We ran MACE-MPA-0 (machine-learned potential) on RuCoCuAl intermetallic [F4̄3m, no. 216] and found that its minimum optical phonon frequency ω_min at the Γ point (imaginary modes negative) is 153.3 cm⁻¹.
When RhIrNiAl [R3m] is calculated with SevenNet-l3i5 (machine-learned potential), the minimum optical phonon frequency ω_min at the Γ point (imaginary modes negative) is 53.64 cm⁻¹.
We ran PET-OMat-S (machine-learned potential) on SnSi₃ (tin silicide) [P4̄m2, no. 115] and found that its minimum optical phonon frequency ω_min at the Γ point (imaginary modes negative) is 97.47 cm⁻¹.
When Pb2ZrTiO6 [P4mm] (-3% uniaxial strain along [001], other dimensions held) is calculated with GGA-PBE, the minimum optical phonon frequency ω_min at the Γ point (imaginary modes negative) is 43.15 cm⁻¹, the ⟨ε∞⟩ is 6.392, the mean long-wavelength refractive index is 2.528 and the extraordinary minus ordinary refractive index is -0.085. When PbZr0.5Ti0.5O3 (alloy, P4mm) is measured, the refractive index is 2.54 (film, ellipsometry at 633 nm). When PbZr0.5Ti0.5O3 (perovskite, P4mm) is measured, the electronic permittivity is 5.64 (film, spectroscopic ellipsometry).
When LiHNb₂O₆ [R3, no. 146] is calculated with PET-OMAD-S (machine-learned potential), the minimum optical phonon frequency ω_min at the Γ point (imaginary modes negative) is -1403 cm⁻¹.
We ran GFN1-xTB (tight binding) on Ga₂AlP₂As [P3m1, no. 156] and found that its minimum optical phonon frequency ω_min at the Γ point (imaginary modes negative) is 53.93 cm⁻¹.
We ran GGA-PBE on KLiTa₂O₆ (potassium lithium tantalum oxide) [Pmm2, no. 25] and found that its minimum optical phonon frequency ω_min at the Γ point (imaginary modes negative) is 73.71 cm⁻¹ and its ⟨ε∞⟩ is 4.830.
When CuBiPCl [P3m1] is calculated with PBE+D3(BJ), the minimum optical phonon frequency ω_min at the Γ point (imaginary modes negative) is 24.98 cm⁻¹.
We ran MACE-MPA-0 (machine-learned potential) on Au7Zn [P2/m] and found that its minimum optical phonon frequency ω_min at the Γ point (imaginary modes negative) is 20.56 cm⁻¹.
When CdIn₂SnO₆ (cadmium indium tin oxide) [P6̄m2, no. 187] is calculated with MACE-MPA-0 (machine-learned potential), the minimum optical phonon frequency ω_min at the Γ point (imaginary modes negative) is -151.3 cm⁻¹.
We ran PBE+D3(BJ) on MoSTe [R3m] (+3% biaxial strain in the (0001) plane, other dimensions held) and found that its minimum optical phonon frequency ω_min at the Γ point (imaginary modes negative) is 159.3 cm⁻¹.
When LuAuH₂F₂ [R3m, no. 160] is calculated with PET-MAD-S 1.6+D3(BJ) (machine-learned potential), the minimum optical phonon frequency ω_min at the Γ point (imaginary modes negative) is -471.4 cm⁻¹.
When RuPt₂Ni intermetallic [P4/mmm, no. 123] (-2.4% uniaxial strain along [110]) is calculated with GGA-PBEsol, the minimum optical phonon frequency ω_min at the Γ point (imaginary modes negative) is 111.4 cm⁻¹.
When zinc-blende GaAs [F-43m] (+6.75% shear strain between [110] and [001]) is calculated with GFN1-xTB (tight binding), the minimum optical phonon frequency ω_min at the Γ point (imaginary modes negative) is 199.6 cm⁻¹.
When NbAl [Cmmm] is calculated with PET-OMAD-S (machine-learned potential), the minimum optical phonon frequency ω_min at the Γ point (imaginary modes negative) is 200.5 cm⁻¹.
We ran DFT-LDA on Ge₃Si [C2/m, no. 12] (+2% uniaxial strain along [001]) and found that its minimum optical phonon frequency ω_min at the Γ point (imaginary modes negative) is 61.17 cm⁻¹.
When w-indium mononitride is calculated with PET-OMat-S+D3(BJ) (machine-learned potential), the minimum optical phonon frequency ω_min at the Γ point (imaginary modes negative) is 88.81 cm⁻¹.
When HfTaGeO6 [Imm2] is calculated with SevenNet-0 (machine-learned potential), the minimum optical phonon frequency ω_min at the Γ point (imaginary modes negative) is -156.1 cm⁻¹.
We ran LAK on wurtzite boron monophosphide and found that its minimum optical phonon frequency ω_min at the Γ point (imaginary modes negative) is 232.5 cm⁻¹.
When V2CN [P4/mmm] (-2.4% biaxial strain in the (110) plane, other dimensions held) is calculated with PET-OMat-S (machine-learned potential), the minimum optical phonon frequency ω_min at the Γ point (imaginary modes negative) is 51.46 cm⁻¹.
When a two-dimensional structure of Ge₂SSe (+1% biaxial strain in its plane) is calculated with GGA-PBEsol, the minimum optical phonon frequency ω_min at the Γ point (imaginary modes negative) is 74.51 cm⁻¹.
We ran SevenNet-l3i5 (machine-learned potential) on Heusler VFe₂Al (-1% biaxial strain in the (110) plane) and found that its minimum optical phonon frequency ω_min at the Γ point (imaginary modes negative) is 205.1 cm⁻¹.
We ran PET-OMat-S (machine-learned potential) on Cd₅HgTe₆ (cadmium mercury telluride) [P3m1, no. 156] and found that its minimum optical phonon frequency ω_min at the Γ point (imaginary modes negative) is 16.60 cm⁻¹.
We ran DFT-LDA on LiBeAs (lithium beryllium arsenide) [P4/nmm, no. 129] (-1% uniaxial strain along [100]) and found that its minimum optical phonon frequency ω_min at the Γ point (imaginary modes negative) is 114.0 cm⁻¹.